DFT (r2SCAN) run on KICl2 (R-3m) finished: volume = 32.6 Å^3/atom; vs observed: KICl2 (P21/c): volume 33.47 Å³/atom (diffraction)
Hartree-Fock run on hexagonal NaCaLuH₆ (No. 174), external pressure of 10 GPa finished: volume = 10.2 Å^3/atom